Calculated properties

Hf₂PbBaO₆ [Imm2]; r²SCAN+rVV10; hole mass (harmonic mean over directions) 1.156 m_e
PbSi₃CGe₃ [Pmm2], under biaxial strain of +2.4% in the (100) plane; DFT-r2SCAN; lowest optical phonon at the zone centre (negative if imaginary) 79.10 cm⁻¹
Ta3Cu2 [I4/mmm], at 4 GPa; SOGGA11; density of states within about 0.2 eV of the Fermi level 0.582 states/eV per atom
NaIH₆ [R3̄m]; DFT-PBEsol (remark: doubtful); mean electron mass 0.30 electron masses
ZnAuTi₄C₂ [P6̄m2]; HISS; volume 14 Å³ per atom
Ru2Pt [R32]; DFT-r2SCAN; resistivity from phonons at 300 K (in the basal plane) 26.48 μΩ cm; resistivity from phonons at 300 K (along c) 20.03 μΩ cm; electron-phonon coupling constant λ 0.611; electrons' mean free path at 300 K 3.712 nm
B₅N₂P₂As [Imm2]; DFT-PBEsol (remark: doubtful); mean electronic relative permittivity 8.746; long-wavelength refractive index (mean over directions) 2.957
RuIr [I4₁/amd]; DFT-HSE06; calculated band gap 0.0 eV
Pt₂Nb [Immm]; DFT-PBEsol; bulk modulus 275 GPa
TiAu2Zn [P4/mmm]; DFT-PBEsol; resistivity times mean free path, ρλ (in the basal plane) 6.418 10⁻¹⁶ Ω m²; resistivity times mean free path, ρλ (along c) 12.96 10⁻¹⁶ Ω m²; Poisson's ratio (Hill average) 0.393
Mo₃RuCN [Imm2], cell parameters taken from TiMo₃CN; MS-B86bl; density of states within about 0.2 eV of the Fermi level 0.540 states/eV per atom
sodium bismuth tetrafluoride [I4₁/amd]; DFT-r2SCAN (remark: without LO-TO splitting); top optical phonon 440 cm⁻¹
Ni₅Ir [Cmmm], under biaxial strain of -1.5% in the (010) plane; DFT-HSE06 (remark: doubtful: the cell isn't fully relaxed); calculated band gap 0.0 eV
TiCaN₂ [P4/nmm]; DFT-r2SCAN (remark: without LO-TO splitting); top optical phonon 847 cm⁻¹
bismuth triselenide [P2₁/m], under biaxial strain of -1.5% in the (100) plane; BLYP; volume 37 Å³ per atom [experiment: unstrained Bi2Se3 (R-3m): volume 28.38 Å³/atom (diffraction)]
PbSn₂Ca₃Te₆ [C2/m], under biaxial strain of +0.5% in the (001) plane; DFT-HSE06 (remark: without LO-TO splitting); top optical phonon 162 cm⁻¹